Formula  Symmetry  Theory  Result  lab value
Ag6Al5  P1  DFT-r2SCAN  average volume of silver atoms by Bader partitioning 19.5 Å³; average volume of aluminum atoms by Bader partitioning 12.8 Å³  -
cesium thallium molybdenum bromide (CsTlMoBr6)  P-31c  DFT-HSE06  calculated electronic band gap 1.1 eV  -
C10H6Br6HgN2  C2/m  DFT-HSE06  calculated E_g (direct) 3.57 eV; calculated SOC-corrected band gap 3.54 eV; calculated minimum direct band gap with spin-orbit coupling 3.54 eV  -
lithium silver chloride (Li2Ag2Cl5)  Ima2  DFT-r2SCAN  V_zz(Li) 0.07 ×10²¹ V/m²; asymmetry parameter of the electric field gradient at Li 0.82; abs(C_Q) for Li 0.067 MHz; highest zero-field quadrupole resonance frequency of the Li nuclei 0.037 MHz  -
yttrium platinum gold silicide (Y2Pt3AuSi4)  P-4m2  DFT-r2SCAN  real part ε_1 of the complex permittivity for 633 nm light -2.1; imaginary part of the dielectric function at 633 nm 11  -
strontium gold silicide (SrAu4Si2)  Cmmm  DFT-r2SCAN  ΔH_f -0.4 eV/atom  -
BaSrMgSbP  Cmc21  GW (G0W0 from r2SCAN)  calculated E_g (direct) 1.73 eV; Z factor at the valence band edge 0.76; Z factor at the conduction band edge 0.78; calculated SOC-corrected band gap 1.51 eV; calculated minimum direct band gap with spin-orbit coupling 1.65 eV  -
rubidium cerium praseodymium sulfide (Rb4Ce3PrS8)  R-3m  r2SCAN+rVV10  mean atomic volume 30 Å³/atom  -
La-Zn-In compound La3Zn2In3  Immm  DFT-r2SCAN  unscreened Drude plasma energy 3.16 eV; minimum principal-axis bare plasma energy ħω_p,min 2.36 eV; ħω of the lowest plasmon 11.90 eV; −ε_1/ε_2 at 633 nm 0.19; solar-weighted absorptance of an optically thick sample 40 %; luminous transmittance of a 10 nm thick film 20 %  -
calcium zirconium tungsten oxide (Ca2ZrWO6)  P21/c  r2SCAN+U  paramagnetic Curie–Weiss temperature -39 K  -
gamma-Ca2SiO4  Pnma  r2SCAN shifted to the HSE06 gap  refractive index in the long-wavelength limit 1.65; ion-clamped dielectric constant 2.74; refractive index at a wavelength of 589 nm 1.67; Δn(λ → ∞) 0.008; birefringence Δn at 589 nm 0.009; Abbe coefficient 62  refractive index = 1.654 (powder, at 589 nm, greatest principal value, petrographic microscope), size of the birefringence = 0.012 (γ)
thallium strontium chromium oxide (Tl2SrCr2O8)  R-3m  DFT-r2SCAN  calculated electronic band gap 2.7 eV  -